Computed values

Compound & Space group & Method & Remark & Cell volume per atom [Å3/atom] & expt. \\
\hline
half-Heusler LuNiSb & - & MACE-MPA-0 (machine-learned potential) & - & 20.4 & volume 20.04 Å³/atom (diffraction) \\
zinc-blende GaSb & - & PBEsol+D3 & - & 28.5 & - \\
tetragonal CuO2Sn & P4mm, tetragonal & DFT (LDA) & doubtful: it relaxed to a cell whose proportions differ from the given one's by over 8% & 13.6 & - \\
orthorhombic AuPd2 & Cmcm, orthorhombic & MACE-MPA-0 (machine-learned potential) & - & 16.4 & - \\
cubic La3O4Zn & P-43m, cubic & DFT-PBE & - & 22.6 & - \\
zinc-blende HgTe & - & DFT (LDA) & - & 33.9 & volume 33.85 Å³/atom (diffraction) \\
B2 YZn & Pm-3m & MACE-MPA-0 (machine-learned potential) & - & 22.9 & volume 22.90 Å³/atom (diffraction) \\
monoclinic As2BiCl3Pb2Sr2 & Cm, monoclinic & PET-MAD-S 1.6 (machine-learned potential) & - & 30.5 & - \\
PbSi2 & P3m1 & RPBE & - & 28.1 & - \\
hexagonal Ba3NNa & P63/mmc, hexagonal & PET-OMat-S (machine-learned potential) & - & 43.7 & - \\
tetragonal AsCeGaNi2 & I4mm, tetragonal & MACE-MPA-0 (machine-learned potential) & - & 16.7 & - \\
monoclinic Ni3Te8V & C2/m, monoclinic & rVV10 & - & 25.1 & - \\
tetragonal ordered Hf0.5Ti0.25Zr0.25O2 & P-42m, tetragonal & DFT-PBEsol & - & 10.6 & - \\
hexagonal Ni6PSn2 & P-62m, hexagonal & PET-OMat-S (machine-learned potential) & - & 13.4 & - \\
orthorhombic ordered Sn0.5Si0.125Ge0.375O2 & Immm, orthorhombic & r2SCAN+rVV10 & - & 10.4 & - \\
tetragonal Co3FePt4 & P-4m2, tetragonal & EAM (force field) & - & 12.9 & - \\